crystal  space group  case  method  remark  result  observed
CsNb4O10  Cm  -  r2SCAN  the magnetic order is undecided  max. atomic moment 0.13 μ_B; magnetization 0.02 T; magnitude of the spin polarisation of the Fermi-level density of states 62 %  -
Zr2PbGeO8  I-42m  -  the study of doping limits (r2SCAN, against HSE06's band edges)  -  E_pin(p-type) − E_VBM 1.36 eV; n-type Fermi-level limit below EC -0.56 eV  -
Mg2AuI5  C2/m  -  r2SCAN  -  heat of formation -0.9 eV atom⁻¹  -
AlLu3O6  R-3  -  an estimate of Ce³⁺'s light (PBEsol ΔSCF and a learned potential's force constants, scaled to measurement)  -  estimated Ce³⁺ 5d→4f emission energy 2.97 eV  -
InZn4AsSe4  P1  substitutional Cu impurity at the Zn site (Cu_Zn)  the study of a defect (r2SCAN+rVV10, against HSE06's band edges, with one trapped carrier's self-interaction removed)  -  mid-gap defect formation energy in the most favourable chemical-potential limit 0.42 eV  -
BaVB2O6  R-3  -  r2SCAN+U  -  elastic shear modulus 47 GPa; elastic modulus (E) 123 GPa  -
RbBa7Zr8O24  Pm-3m  neutral O vacancy  r2SCAN  -  change in net magnetic moment per vacancy 0.00 μ_B  -
Nb12AuLi59O60  P2/m  -  HSE06  -  computed band gap with SOC 3.19 eV  -
In4IrSr  Pmma  -  r2SCAN  -  density 8.44 g/cm^3; formation energy with respect to competing phases -23 meV per atom; energy of cohesion 3.57 eV atom⁻¹; DOS at EF 0.23 per eV per atom  -
Ga3ZnMgAg2NaS8  P2  -  r2SCAN  -  net magnetization 0.0 μ_B/atom  -
wolframite-type scandium orthoniobate  -  -  r2SCAN+rVV10  -  density 4.84 g/cm^3; formation energy with respect to competing phases -54 meV per atom; energy of cohesion 7.12 eV atom⁻¹  -
Ruddlesden-Popper Sr2TiO4  I4/mmm  -  HSE06  -  heat of formation -3.2 eV atom⁻¹  formation enthalpy -2288 kJ/mol, or -3.387 eV/atom (298 K, Kubaschewski's thermochemical tables)